DFT results

crystal	space group	system	experimental value	method	remark	result
CsNiO2	C2/m, no. 12	(010)-oriented surface	-	r²SCAN	-	specific surface energy 0.24 J/m^2
ScZr2N2	Immm, no. 71	-	-	r²SCAN	-	bulk modulus B 163 GPa
BaCu3O4	Cmmm, no. 65	-	-	r²SCAN	the magnetic order is undecided	maximum atomic magnetic moment μ_max 0.56 μB; saturation magnetisation μ_0M_s 0.10 T
La3Co2Sn7	Cmmm, no. 65	-	volume 24.28 Å³/atom (diffraction)	r²SCAN	-	volume per atom 24.7 Å^3/atom
Sc3Tl4	R-3, no. 148	-	-	the RPA on formation and cohesion (on r2SCAN's orbitals)	-	RPA atomization energy per atom 3.15 eV/atom; formation energy from exact exchange plus RPA correlation (EXX+RPA) -0.20 eV/atom
CsCl-type TiFe	-	-	-	r²SCAN	-	G 117 GPa; Young's modulus (Y) 295 GPa
CaLaFeMoO6	Pc, no. 7	-	-	r2SCAN+U	-	density ρ 5.82 g cm⁻³; energy above the convex hull of competing phases 17 meV atom⁻¹
Ta3Pd7Au2	I4/mmm, no. 139	-	-	r²SCAN	-	relative excess of N(E) just below E_F over N(E) just above -12 %; min(DOS just below E_F, DOS just above E_F) 0.40 per eV per atom
PdSeI2	P-1, no. 2	-	-	r²SCAN	-	ε_∞ (r2SCAN) 15.67
CrOs3	P63/mmc	-	-	r²SCAN	-	total magnetic moment per atom 0.00 μB/atom
wadeite-type potassium tetrasilicate	-	-	-	HSE06	-	calculated bandgap 6.64 eV
calcium fluoride	Fm-3m, no. 225	-	density 3.18 g/cm³ (cubic, 293 K), cohesive energy 372.6 kcal/mol	r2SCAN+rVV10	-	density ρ 3.26 g cm⁻³; energy above the convex hull of competing phases -1358 meV atom⁻¹; cohesive energy (E_coh) 5.62 eV/atom